| Formula | Symmetry | Functional | Remark | Result | measured |
|---|---|---|---|---|---|
| rhombohedral Bi1 Cs2 La1 Te4 | R3̄m, #166 | HSE06+D3 | - | calculated smallest direct band-gap energy Eg,dir 1.72 eV; density ρ 5.92 g/cm³ | - |
| triclinic Lu1 Na1 P2 S6 | P1̄, #2 | HSE | - | calculated smallest direct band-gap energy Eg,dir 3.59 eV | - |
| Ag2FeO4 | Fd-3m | r2SCAN+rVV10 | - | calculated smallest direct band-gap energy Eg,dir 0.40 eV | - |
| hexagonal Ba1 F6 Zr1 | P6₃/m, #176 | r2SCAN+rVV10 | - | calculated smallest direct band-gap energy Eg,dir 7.77 eV | - |
| trigonal C2 Pd1 Rb2 | P3̄m1, #164 | r2SCAN+rVV10 | - | calculated smallest direct band-gap energy Eg,dir 1.70 eV | smallest direct gap = 2.77 eV (powder, diffuse reflectance) |
| perovskite TbVO₃ | Pnma, #62 | HSE | 4f levels left out | calculated smallest direct band-gap energy Eg,dir 2.64 eV | - |
| La2Nb2N5Cl | Imm2 | r2SCANh | - | calculated smallest direct band-gap energy Eg,dir 2.33 eV; density ρ 6.29 g/cm³; E_compound − E_competing phases 86 meV atom⁻¹ | - |
| cubic Ba1 O6 Po1 Ra2 | Fm3̄m, #225 | HSE | - | calculated smallest direct band-gap energy Eg,dir 3.84 eV; density ρ 7.99 g/cm³; E_compound − E_competing phases 13 meV atom⁻¹ | - |
| rhombohedral Hf1 O6 Ta3 | R3̄, #148 | GGA-PBE | - | calculated smallest direct band-gap energy Eg,dir 1.29 eV | - |
| triclinic Cl1 Li1 O3 S1 | P1, #1 | HSE | - | calculated smallest direct band-gap energy Eg,dir 6.51 eV | - |
| B1 YN | - | HSE | - | calculated smallest direct band-gap energy Eg,dir 1.54 eV | smallest direct gap = 1.45 eV (powder, optical absorption edge) |
| CsSmO2 | P63/mmc | GGA-PBE | 4f levels left out | calculated smallest direct band-gap energy Eg,dir 3.01 eV | - |